| compound | symmetry | functional | result | experiment |
|---|---|---|---|---|
| rhombohedral KNbO3 | R3m | PBE0@PBE | calculated VBM–CBM gap 4.96 eV | - |
| Cl4Cs6O | R-3c | MACE-MPA-0 (machine-learned potential) | volume per atom 40.8 Å³ per atom | volume = 38.18 Å³/atom (diffraction) |